Calculated properties

- Cd<sub>2</sub>Zn<sub>4</sub>S<sub>2</sub>TeSe<sub>3</sub> in No. 8, +2% strain applied along the [001] axis: Stillinger-Weber (force field) strain energy E<sub>s</sub> 2.847 meV per atom, tension-positive uniaxial stress 1.890 GPa
- C<sub>6</sub>H<sub>8</sub>N<sub>2</sub>O<sub>2</sub> in No. 14: rVV10 V/N 8.5 Å^3/atom [experiment: volume = 8.64 Å³/atom (173 K, diffraction)]
- ordered Hg<sub>0.5</sub>Zn<sub>0.5</sub>Se<sub>0.5</sub>Te<sub>0.5</sub> in No. 160: Stillinger-Weber (force field) C44 20.18 GPa, isotropic Poisson ratio (VRH) 0.328, polycrystalline P-wave velocity 3.413 km s⁻¹, transverse elastic wave velocity in the polycrystal 1.726 km s⁻¹, Debye temperature from elastic wave velocities 189.2 K
- La<sub>3</sub>Zn<sub>4</sub>Si<sub>2</sub> in No. 189: PBEsol density of states within about 0.2 eV of the Fermi energy 0.528 states/eV per atom, G<sub>VRH</sub> 28.59 GPa, isotropic Young's modulus in the Voigt–Reuss–Hill (VRH) scheme 75.52 GPa, C11 81.83 GPa, C12 55.70 GPa, C13 60.98 GPa
- TiPtSe<sub>4</sub> in No. 164: r2SCAN+D3(BJ) calculated electronic band gap 0.00 eV
- ordered RbSr<sub>0.5</sub>Ca<sub>0.5</sub>As<sub>0.5</sub>P<sub>0.5</sub> in No. 6, +1.5% strain applied along the [100] axis: TM calculated smallest valence-to-conduction band gap at the same k-point 1.300 eV
- Hg2SO4 in P2/c, +2.4% biaxial strain in the (001) plane: HSE06@PBE calculated smallest valence-to-conduction band gap at the same k-point 3.867 eV
- ordered In<sub>0.75</sub>Al<sub>0.25</sub>P<sub>0.75</sub>Sb<sub>0.25</sub> in No. 6: HSE06 calculated smallest valence-to-conduction band gap at the same k-point 0.426 eV
- Cr3PtN in P-4m2: mBEEF density of states within about 0.4 eV of the Fermi energy 0.694 states/eV per atom, largest on-site spin moment 2.659 μ_B
- C<sub>8</sub>H<sub>26</sub>Al<sub>2</sub>N<sub>4</sub> in No. 2, at 6 GPa: rVV10 electron effective mass m* 1.57 m_e
- Hf<sub>2</sub>Al in No. 63: PBEsol bulk modulus K 113 GPa
- Co<sub>5</sub>NiCu in No. 107: PBEsol calculated electronic band gap 0.00 eV
- NbRu<sub>4</sub>Al<sub>3</sub> in No. 65: PBEsol Debye temperature from elastic wave velocities 506.8 K
- MnCu<sub>2</sub>TeO<sub>6</sub> in No. 146, -0.75% (0001) biaxial strain: MS-PBEl magnetic moment 0.28 μB/atom
- Fe<sub>2</sub>Pt in No. 164, at 20 GPa: PET-OMat-S (machine-learned potential) V/N 11.9 Å^3/atom
- Ti<sub>3</sub>TaC<sub>2</sub>N<sub>2</sub> in No. 166: N12 V/N 9.7 Å^3/atom